Within HSE, ordered Ba₀.₂₅Sr₀.₇₅IBr (Pm) (remark: doubtful: it includes the strain energy of another functional's geometry) is found to have an energy relative to the composition-weighted average of BaIBr and SrIBr in their Pnma forms of 3.493 meV per atom.
Within LDA (VWN), Pt3CuAl2 (P3m1) (+2.4% biaxial strain in the (0001) plane) is found to have a computed E_gap of 0.00 eV.
Mg₂PbS₂Se (Cmc2₁) was studied in GGA-PBEsol, where its computed smallest direct gap equals 2.065 eV.
Mg₆SiZn (Pm3̄) was studied in GGA-PBEsol, where its mean atomic volume equals 19.6 Å³/atom.
Within r²SCAN, AgAuCl₆ (R3̄) (-1.5% biaxial strain parallel to (0001)) is found to have a lowest zone-centre optic mode frequency (negative when imaginary) of 73.17 cm^-1.
Within SevenNet-l3i5+D3(BJ) (machine-learned potential), Ba2LaSbO6 (Fm-3m) is found to have a mean atomic volume of 16.4 Å³/atom.
Within WC, NaLi2N (I-4m2) is found to have a bulk modulus of 35 GPa.
RuTi₃ (Immm) (-2% biaxial strain parallel to (001)) was studied in GGA-PBEsol, where its lowest zone-centre optic mode frequency (negative when imaginary) equals 172.5 cm^-1.
Within GGA-PBEsol, AgAl₂Pd (Fm3̄m) is found to have a bulk modulus of 143 GPa.
Within AM05, InAl3P2Sb2 (Cmm2) is found to have a harmonic mean of the directional hole effective masses of 0.323 mₑ.
Within GGA-PBEsol, FeNb₂O₉Pb₃ (P3̄m1) (remark: without LO-TO splitting) is found to have a highest phonon wavenumber at q = 0 (without LO–TO splitting) of 762 cm^-1.
Within GGA-PBEsol, ordered TlAuSe₁.₅S₀.₅ (Amm2) (under uniaxial strain of +2.4% in the [010] direction, other dimensions fixed) is found to have a density of states N(E) averaged over approximately EF ± 0.2 eV of 0.105 states/eV per atom, a strain energy of 1.513 meV per atom and a tension-positive uniaxial stress of 0.778 GPa.
Within DFT-LDA, HSeTl (Pm) (at the lattice parameters of CsHSe) is found to have a computed E_gap of 0.79 eV.
Within r²SCAN, fergusonite LaNbO₄ (C2/c) (remark: without LO-TO splitting) is found to have a highest phonon wavenumber at q = 0 (without LO–TO splitting) of 803 cm^-1. In the lab, it shows a highest zone-centre phonon of 803.4 cm⁻¹ (monoclinic fergusonite, powder, 300 K, Raman spectroscopy).
ordered K₀.₅Rb₁.₅LiBi (Pm) was studied in MACE-MPA-0 (machine-learned potential), where its VRH shear modulus G equals 7.39 GPa, its isotropic Young's modulus in the Voigt–Reuss–Hill (VRH) scheme equals 18.48 GPa, its largest normal-mode wavenumber at the simulation cell's Brillouin-zone center equals 402.3 cm^-1, its energy relative to the composition-weighted average of Rb₂LiBi and K₂LiBi in their Cmcm forms equals 2.796 meV per atom, its Poisson's ratio from the Hill-averaged bulk and shear moduli equals 0.250 and its polycrystalline P-wave velocity equals 2.449 km/s.
Ag₃In₂ (P3̄m1) was studied in GGA-PBEsol, where its ρλ product along [001] equals 14.88 10⁻¹⁶ Ω m².